PET-OMAD-S (machine-learned potential) run on δ2-MoN finished: average volume per atom = 9.8 Å³ per atom; vs experiment: MoN (P63mc): volume = 10.01 Å³/atom (diffraction)
GFN1-xTB (tight binding) run on 4H-SiC (space group P6_3mc), P = 6 GPa finished: average volume per atom = 11.0 Å³ per atom; vs experiment: SiC (R3m) at ambient pressure: volume = 10.35 Å³/atom (diffraction)
PBE+D3(BJ) run on WVS4 (space group P-6m2), (10-10) plane strained biaxially by +1.5% finished: average volume per atom = 17.4 Å³ per atom
GGA-PBE run on Ba2Mn2Sb3Bi (space group I4mm), -1.5% biaxial strain in the (001) plane finished: average volume per atom = 30.8 Å³ per atom
MACE-MPA-0 (machine-learned potential) run on KNbO3 (space group Pm-3m), (001) plane strained biaxially by +1% finished: average volume per atom = 13.6 Å³ per atom; vs experiment: unstrained KNbO3 (P4mm): volume = 12.98 Å³/atom (diffraction)
PET-OMat-S (machine-learned potential) run on AgCuNiSn (space group F-43m) finished: average volume per atom = 15.5 Å³ per atom
PET-OMAD-S (machine-learned potential) run on IrAgCdSn (space group P2_1), (100) plane strained biaxially by +0.8% finished: average volume per atom = 18.4 Å³ per atom
PBE+D3(BJ) run on WSeTe (space group P6_3mc), under uniaxial strain of -1% in the [11-20] direction finished: average volume per atom = 21.8 Å³ per atom
CHGNet 0.3.0 (machine-learned potential) run on Ti3SeS2 (space group Cm) finished: average volume per atom = 15.8 Å³ per atom
GFN1-xTB (tight binding) run on InGa5P5As (space group P3m1), under uniaxial strain of +2% in the [0001] direction finished: average volume per atom = 23.3 Å³ per atom
PET-OMat-S (machine-learned potential) run on LiNiAsO4 (space group I-4) finished: average volume per atom = 13.3 Å³ per atom
vdW-DF-cx run on NbVC (space group P3m1) finished: average volume per atom = 12.4 Å³ per atom
LDA run on TiWN2 (space group P3m1) finished: average volume per atom = 9.6 Å³ per atom
GGA-PBEsol run on LaBiAl2O6 (space group P42/mcm) finished: average volume per atom = 10.7 Å³ per atom
r²SCAN run on Li6CSe (space group P-6m2), P = 12 GPa finished: average volume per atom = 10.9 Å³ per atom
rev-vdW-DF2 run on NaCl-type SnS finished: average volume per atom = 25.5 Å³ per atom; vs experiment: volume = 24.39 Å³/atom (diffraction)
MACE-MPA-0 (machine-learned potential) run on ScInO3 (space group P6_3/mmc) finished: average volume per atom = 13.2 Å³ per atom
GGA-PBEsol run on tausonite (SrTiO3) finished: average volume per atom = 11.8 Å³ per atom; vs experiment: volume = 11.85 Å³/atom (diffraction)
rigid-ion Morse (force field) run on ordered Sn0.25Si0.75O2 (space group C2/m), under uniaxial strain of -1% in the [010] direction finished: average volume per atom = 9.1 Å³ per atom
GGA-PBE run on Ba3Ti2ZrO9 (space group Amm2) finished: average volume per atom = 13.8 Å³ per atom
PET-MAD-S 1.6 (machine-learned potential) run on Nb2Al2CN3 (space group Cmmm) finished: average volume per atom = 9.9 Å³ per atom
PET-OMAD-S (machine-learned potential) run on Hf3ZrCN3 (space group Pm), under uniaxial strain of +1.6% in the [100] direction finished: average volume per atom = 11.8 Å³ per atom
MACE-MPA-0 (machine-learned potential) run on SiO2 (space group Ima2) finished: average volume per atom = 18.6 Å³ per atom; vs experiment: SiO2 (P3221): volume = 12.56 Å³/atom (298 K, diffraction)
PET-OMat-S (machine-learned potential) run on Cs2SeBr6 (space group Fm-3m) finished: average volume per atom = 38.6 Å³ per atom
PET-OMat-S (machine-learned potential) run on PtNiGeSi (space group Pm), P = 10 GPa finished: average volume per atom = 13.7 Å³ per atom
vdW-DF run on Hf2ZrVO8 (space group Cmmm), (001) plane strained biaxially by -2.4% finished: average volume per atom = 12.1 Å³ per atom
GGA-PBEsol run on tetragonal PdS, P = 3 GPa finished: average volume per atom = 16.6 Å³ per atom; vs experiment: PdS (P42/m) at ambient pressure: volume = 17.08 Å³/atom (diffraction)
PET-OMat-S (machine-learned potential) run on BaSe3 (space group P-421m), -1.5% uniaxial strain along [100] finished: average volume per atom = 29.6 Å³ per atom; vs experiment: unstrained BaSe3 (P-421m): volume = 28.15 Å³/atom (diffraction)
PET-OMat-S (machine-learned potential) run on MoSn2 (space group P6_222) finished: average volume per atom = 20.0 Å³ per atom
GGA-PBEsol run on TaGe (space group I-4m2) finished: average volume per atom = 17.5 Å³ per atom
GGA-PBE run on InGaAlAs3 (space group P3m1) finished: average volume per atom = 25.7 Å³ per atom
r2SCAN+rVV10 run on CuO (space group Cmce) finished: average volume per atom = 9.9 Å³ per atom; vs experiment: CuO (C2/c): volume = 9.85 Å³/atom (diffraction)